First-principles data

| Crystal | Space group | System | Method | Remark | Result | lab value |
|---|---|---|---|---|---|---|
| TiNbSb | I4mm, #107 | - | WC | - | N(E) within ~0.2 eV of EF 0.640 states/eV per atom; mean Fermi velocity ⟨vF⟩ 3.597 10⁵ m/s | - |
| C7H5Br2NO2 | P-1 | +1% uniaxial strain along [010] | LDA | - | calculated band gap 2.66 eV | - |
| BaCaNH | P63mc | - | PET-MAD-S 1.6 (machine-learned potential) | - | E_f -0.63 eV atom⁻¹ | - |
| CuSiSbS | R3m, #160 | - | PBE0 | - | calculated band gap 1.66 eV | - |
| Ti3Co3GeSi2 | P-6, #174 | - | WC | - | N(E) within ~0.2 eV of EF 0.763 states/eV per atom | - |
| Ca2Pb3O8 | C2/m | - | TPSS | doubtful: it includes the strain energy of another functional's geometry | E_f -1.64 eV atom⁻¹ | - |
| Mg5RhCu | P4/mmm, #123 | - | AM05 | - | E_f -0.05 eV atom⁻¹ | - |
| Sr2Pb4O4BrCl3 | P1, #1 | - | GW (G0W0 from r²SCAN) | - | calculated lowest direct bandgap 3.643 eV | - |
| AuAgNi2In | R3m, #160 | - | MACE-MPA-0 (machine-learned potential) | - | bulk modulus B0 100 GPa | - |
| MnAu5Sb | P4/mmm, #123 | - | r²SCAN | - | N(E) within ~0.2 eV of EF 0.380 states/eV per atom; spin polarisation near the Fermi level -11.77 %; GH 22.72 GPa; VRH Young's modulus 63.76 GPa; single-crystal elastic constant C11 128.5 GPa; single-crystal elastic constant C12 97.94 GPa | - |
| Nb3Si5C8 | P3m1, #156 | 4 GPa | r²SCAN | - | N(E) within ~0.4 eV of EF 0.325 states/eV per atom | - |
| CrFe2Al | P4/mmm, #123 | - | TPSS | - | calculated band gap 0.00 eV | - |
| FePt2Ge | Fm-3m, #225 | - | PBEsol | - | net spin moment 0.79 μB/atom | - |
| YSiGe | P6_3/mmc, #194 | - | PBEsol | - | N(E) within ~0.4 eV of EF 0.541 states/eV per atom; total energy with respect to the P6/mmm-ordered phase 5.314 meV per atom | - |
| Pd5AuP | P4/mmm, #123 | - | MS-PBEl | - | E_f -0.33 eV atom⁻¹ | - |
| ordered Sn0.125Ge0.8125Si0.0625 | P3m1, #156 | - | r²SCAN | - | cell volume per atom 24.1 Å³/atom | - |
| Ga3BN2P2 | Pm, #6 | keeping the Ga3BN2As2 lattice | HSE06 | - | calculated band gap 0.00 eV | - |
| VSiP | P4/nmm, #129 | - | GAM | - | N(E) within ~0.2 eV of EF 0.188 states/eV per atom; GH 146.6 GPa; VRH Young's modulus 353.4 GPa; single-crystal elastic constant C11 362.4 GPa; single-crystal elastic constant C12 154.7 GPa; single-crystal elastic constant C13 63.56 GPa | - |
| Sr2In6Ge | P-3m1 | - | HSE06 | - | calculated band gap 0.00 eV | - |
| Ga2S2Te | R-3m, #166 | -1% equibiaxial strain in (0001) | rev-vdW-DF2 | - | N(E) within ~0.2 eV of EF 0.254 states/eV per atom; strain energy per atom 2.286 meV per atom; average in-plane stress (tensile positive) -1.526 GPa | - |
| tribromofluoromethane | Pnma, #62 | 3 GPa | r²SCAN+D3(BJ) | doubtful | mh* (harmonic average over directions) 2.334 m0 | - |
| AgSn2InTe4 | P2/m | +1.5% biaxial strain in the (100) plane | r²SCAN | - | a-axis lattice constant 7.405 Å; lattice parameter b 4.460 Å; lattice constant c 7.699 Å; mass per unit volume 6.748 g/cm³; average distance from each atom to its closest neighbor 3.069 Å; min. In–1NN distance 3.063 Å | - |
| indium nitride | - | +1.5% equibiaxial strain in (0001) | PBEsol | - | lowest zone-center optical phonon frequency (negative if imaginary) 86.83 cm⁻¹ | - |
| GaAlN2 | Cm | -2.4% biaxial strain in the (001) plane, other dimensions held | r²SCAN | - | average electron effective mass 0.27 m0 | - |
| Y2Co2CIn2 | C2/m, #12 | - | r²SCAN | - | a-axis lattice constant 11.31 Å; lattice parameter b 3.914 Å; lattice constant c 7.410 Å; mass per unit volume 6.823 g/cm³; average distance from each atom to its closest neighbor 2.215 Å; β (conventional cell) 127.2 ° | - |
| La3FeAl2O9 | Cmmm, #65 | under uniaxial strain of +1.6% in the [010] direction, other dimensions fixed | AM05 | - | N(E) within ~0.4 eV of EF 0.178 states/eV per atom; spin polarisation near the Fermi level -47.15 %; maximum local spin moment 3.428 Bohr magnetons | - |
| CrRhPtPd | P4mm, #99 | - | r²SCAN | - | a-axis lattice constant 2.714 Å; lattice constant c 7.735 Å; mass per unit volume 13.30 g/cm³; average distance from each atom to its closest neighbor 2.653 Å; min. Pd–1NN distance 2.714 Å; longest center-to-vertex distance in the Pd coordination polyhedron 2.839 Å | - |
| Cs2RbRuF6 | I4/m | - | optB88-vdW | doubtful: it includes the strain energy of another functional's geometry | E_f -2.80 eV atom⁻¹ | - |
| HfIrSn | Pnma, #62 | - | mBEEF | - | calculated band gap 0.00 eV | - |
| Ru2B3 | P63/mmc | +2% biaxial strain in the (11-20) plane | PET-MAD-S 1.6 (machine-learned potential) | - | strain energy per atom 14.77 meV per atom; average in-plane stress (tensile positive) 12.46 GPa | - |
| Ga3Se4 | R-3m, #166 | - | r²SCAN+D3(BJ) | - | E_f -0.54 eV atom⁻¹ | - |
| L12 FePt3 | Pm-3m, #221 | - | r²SCAN | not the ground state | N(E) within ~0.2 eV of EF 0.582 states/eV per atom; mean Fermi velocity ⟨vF⟩ 4.882 10⁵ m/s; spin polarisation near the Fermi level -11.63 %; maximum local spin moment 3.651 Bohr magnetons | ordered moment 3.3 μB (for Fe, in the phase with alternating ferromagnetic (110) sheets, on a bulk sample) |